Simulation summary

| formula | space group | system | functional | remark | result | experiment |
|---|---|---|---|---|---|---|
| Pb7Pd5 | I4mm | - | HSE06 hybrid DFT | - | D(E) averaged from about 0.4 eV below to about 0.4 eV above EF 0.381 states/eV per atom | - |
| Si2Ta3Ti | Fmm2 | - | HSEsol | without LO-TO splitting | maximum zone-center phonon frequency (no LO-TO splitting) 453 cm⁻¹ | - |
| AsB2P | P3m1 | superlattice with a 3 + 3 repeat | GFN1-xTB (tight binding) | - | average volume per atom 12.5 Å³/atom | - |
| Co3Ta | I4/mmm | - | DFT (PBEsol) | - | net spin moment 0.50 μ_B/atom | - |
| MgS | P63mc | at 10 GPa | r2SCAN meta-GGA | without LO-TO splitting | maximum zone-center phonon frequency (no LO-TO splitting) 490 cm⁻¹ | MgS (Fm-3m) at ambient pressure: highest zone-centre phonon 240 cm⁻¹ (infrared spectroscopy) |
| AlN7Sc6 | Immm | -0.8% isotropic strain within the (001) plane | HSE12s | - | theoretical electronic band gap 1.26 eV | - |
| AlAuS2 | Pccm | - | PET-OMat-S+D3(BJ) (machine-learned potential) | - | average volume per atom 21.6 Å³/atom | - |
| CoFeSi2Sr | I-4m2 | - | HSE06 hybrid DFT | - | E_f -0.10 eV/atom | - |
| Ge2Hf6Ni | P-62m | -0.5% [0001] uniaxial strain | r2SCAN meta-GGA | - | a-axis length 7.490 Å; unit-cell parameter c 3.502 Å; mass density 12.44 g/cm^3; average nearest-neighbour interatomic distance 2.731 Å; shortest Hf–X distance (X in the first shell) 2.564 Å; largest Hf–ligand distance in the first coordination shell 3.502 Å | - |
| Au2LaP2Sr | P-3m1 | -3.6% uniaxial deformation along [11-20], cell otherwise fixed | DFT (PBEsol) | - | lowest zone-center optical phonon frequency (negative if imaginary) 55.22 cm⁻¹ | - |
| ScNb3Zr2 | P-62m | on the lattice of ScHf3Zr2 | DFT (PBEsol) | - | lowest zone-center optical phonon frequency (negative if imaginary) -39.56 cm⁻¹ | - |
| CuO2Y2 | I4/mmm | - | DFT-LDA | - | average volume per atom 16.5 Å³/atom | - |
| AgCl6Fr2In | Fm-3m | - | r²SCAN+D3(BJ) | - | average electron effective mass 0.30 m₀ | - |
| NbTe2 | R3m | - | rVV10 | without LO-TO splitting | maximum zone-center phonon frequency (no LO-TO splitting) 224 cm⁻¹ | NbTe2 (monoclinic distorted 1T, C2/m): highest zone-centre phonon 254.1 cm⁻¹ (Raman spectroscopy) |
| V2W | I41/amd | - | OFR2 | - | D(E) averaged from about 0.4 eV below to about 0.4 eV above EF 0.635 states/eV per atom | - |
| RbSc2Br7 | Cmmm | - | PET-MAD-S 1.6 (machine-learned potential) | - | arithmetic mean of the Voigt and Reuss shear moduli 15.71 GPa; Hill-averaged Young's modulus 40.54 GPa; polycrystalline Poisson's ratio ν (Hill average) 0.290; polycrystalline longitudinal sound velocity 3.721 km/s; polycrystalline shear wave velocity 2.022 km/s; Debye temperature ΘD from the average sound velocity 212.1 K | - |
| RhTa2V | P4/mmm | - | r2SCAN meta-GGA | without LO-TO splitting | maximum zone-center phonon frequency (no LO-TO splitting) 286 cm⁻¹ | - |
| PtSe | P42/mmc | - | DFT (PBEsol) | - | average volume per atom 21.3 Å³/atom | - |
| LaNiO2 | P4/mmm | -1.6% biaxial strain in the (001) plane | r2SCAN meta-GGA | doubtful | strain-induced change in total energy 7.968 meV per atom; average in-plane normal stress (+ tensile, − compressive) -6.393 GPa | - |
| GeMgO8P2 | C2/m | +1% [001] uniaxial strain | r²SCAN-L | - | average volume per atom 10.5 Å³/atom | - |
| O4SnSr2 | Cmce | -3% isotropic strain within the (100) plane | HSE06 hybrid DFT | - | theoretical lowest direct bandgap 5.149 eV; strain-induced change in total energy 22.35 meV per atom; average in-plane normal stress (+ tensile, − compressive) -8.409 GPa | unstrained O4SnSr2 (Cmce): optical gap 4.6 eV (roughly, at an unstated temperature, by optical absorption) |
| HgPb2SSe2 | P3m1 | - | HSE06 hybrid DFT | doubtful | hole eff. mass (directional harmonic avg.) 0.611 m₀ | - |
| Br2Cl4InSc | C2 | - | r2SCAN meta-GGA | doubtful: it includes the strain energy of another functional's geometry | E_f -1.82 eV/atom | - |
| NbPd2 | Immm | -2% isotropic strain within the (100) plane | r2SCAN meta-GGA | - | largest Nb–ligand distance in the first coordination shell 2.897 Å; εzz (z normal to the (100) plane) 2.456 % | - |
| SrAl | Pm-3m | - | DFT-LDA | doubtful | D(E) averaged from about 0.2 eV below to about 0.2 eV above EF 0.630 states/eV per atom; average Fermi velocity 6.166 10⁵ m/s | - |
| Al3Ga2InN6 | P3m1 | - | HSE06 hybrid DFT | - | E_f -0.86 eV/atom | - |
| marcasite-type FeSe2 | Pnnm | +1% isotropic strain within the (010) plane | PET-OMAD-S (machine-learned potential) | - | strain-induced change in total energy 2.933 meV per atom; average in-plane normal stress (+ tensile, − compressive) 2.902 GPa | - |
| Pd2TaZn | Fmmm | - | HSE06 hybrid DFT | - | D(E) averaged from about 0.4 eV below to about 0.4 eV above EF 0.639 states/eV per atom; maximum zone-centre phonon frequency ω_max of the modelled cell 215.8 cm⁻¹ | - |
| MgNY3 | Pm-3m | - | PET-MAD-S 1.6 (machine-learned potential) | - | K0 74 GPa | - |
| MgCd2Zn3Te6 | P3m1 | - | HISS+SOC | - | average volume per atom 31.4 Å³/atom | - |
| CoKSe2 | R3m | - | DFT (PBEsol) | - | E_f -0.60 eV/atom | - |
| BiO2 | C2/c | -1.6% [100] uniaxial strain | HSE06 hybrid DFT | - | lowest zone-center optical phonon frequency (negative if imaginary) 60.59 cm⁻¹ | - |